First-principles data

Calculations on CdSe2Sn (P4/mmm) (on the lattice of PbSnSe2) with SevenNet-l3i5 (machine-learned potential) (remark: without LO-TO splitting) yield a highest-frequency Γ mode without LO–TO splitting of 90 cm-1.

Calculations on NiPd5 (Cmmm) with EAM (force field) yield a lowest zone-centre optic mode frequency (negative when imaginary) of 116.1 cm-1.

Calculations on Cs3RbPd2Te4 (C2) with DD-PBE0 yield a calculated bandgap energy of 1.4 eV.

Calculations on F6GeHg (R-3) with RPA@r2SCAN yield a formation energy per atom of -2.2 eV per atom.

With DFT (LDA), we obtain for AgPdPt3 (C2/c) (remark: doubtful: it includes the strain energy of another functional's geometry) a formation energy per atom of 0.0 eV per atom.

Calculations on AsB5PSb3 (R3m) (-0.75% biaxial strain in the (10-10) plane) with DFT-HSE06 yield a volume of 16 Å³ per atom.

Calculations on Cu2AlGa3O8 (R-3m) with DFT (LDA) yield a magnetic moment per atom of 0.1 μ_B/atom.

With DFT (LDA), we obtain for RaSrPd2O6 (P3m1) (remark: doubtful: it includes the strain energy of another functional's geometry) a formation energy per atom of -1.8 eV per atom.

Experimentally, TeO2 (P41212) has a volume of 14.66 Å³/atom (diffraction). Calculations on tellurium dioxide (Fdd2) with DFT-r2SCAN yield a volume of 16 Å³ per atom.

With DFT-r2SCAN, we obtain for AlGaNP (P3m1) a volume of 16 Å³ per atom.

With DFT-PBEsol, we obtain for HfIrRh2 (P4/mmm) an average Fermi velocity of 4.532 10⁵ m/s, a Voigt–Reuss–Hill shear modulus of 145.5 GPa, a VRH Young's modulus of 369.2 GPa, an elastic tensor component C11 of 393.8 GPa, an elastic tensor component C12 of 213.5 GPa and an elastic tensor component C13 of 194.3 GPa.

Calculations on AlInO6W (P312) (-2% biaxial strain in the (10-10) plane) with DFT-r2SCAN (remark: without LO-TO splitting) yield a highest-frequency Γ mode without LO–TO splitting of 877 cm-1.

Calculations on CuNbPd2 (P4/mmm) with PET-OMat-S (machine-learned potential) yield a volume of 15 Å³ per atom.

Calculations on LiZrRhGe (F-43m) with MS2 yield a calculated bandgap energy of 1.6 eV.

With CAM-B3LYP, we obtain for CaVZnF6 (P312) (+3.6% biaxial strain in the (0001) plane) a volume of 14 Å³ per atom.

With DFT-PBEsol, we obtain for Sr3TiAl2O9 (P-3m1) (+1% biaxial strain in the (0001) plane) a lowest zone-centre optic mode frequency (negative when imaginary) of 124.9 cm-1.